Simulation summary

[PET-OMat-S (machine-learned potential)] BaCN2 (R-3m): atomic volume = 21.1 Å³/atom
[PET-OMat-S (machine-learned potential)] As2BiGa4P (I-4): atomic volume = 25.2 Å³/atom
[GGA-PBEsol] AuMg2Sr (Cmcm): atomic volume = 25.4 Å³/atom
[optB88-vdW] GeHfTe (P4/nmm): atomic volume = 22.3 Å³/atom [measured: volume = 21.22 Å³/atom (diffraction)]
[PET-OMAD-S (machine-learned potential)] chalcopyrite CuInTe2, (110) plane strained biaxially by -1.5%: atomic volume = 29.2 Å³/atom [measured: unstrained CuInTe2 (I-42d): volume = 29.33 Å³/atom (diffraction)]
[rVV10] Sb2SnTe4 (R-3m): atomic volume = 34.0 Å³/atom [measured: volume = 31.94 Å³/atom (diffraction)]
[optB88-vdW] Ca6GaInO2 (Fm-3m): atomic volume = 22.2 Å³/atom
[HSE06] CdO (I4/m), +3.6% axial strain in the [100] direction: atomic volume = 19.4 Å³/atom [measured: unstrained CdO (Fm-3m): volume = 12.94 Å³/atom (diffraction)]